Compound  Symmetry  measured  Theory  Mean atomic volume [Å³/atom]
Ag3PtBr8  C222  -  r²SCAN+rVV10  27.0
K2VO2(PO4)  P21/c  volume 16.20 Å³/atom (296 K, diffraction)  DFT-r2SCAN  16.2
HfCoP  P21/m  -  DFT-r2SCAN  13.4
Pd3AuAl4  R3  -  DFT-r2SCAN  14.8